How well do first-principles methods describe Eu2Si (Pnma)?

Volume
- calculated, r2SCAN: 28.94 Å³/atom
- calculated, HSEsol: 29.97 Å³/atom
- calculated, PBE: 28.93 Å³/atom
- expt.: 30.87 Å³/atom (diffraction)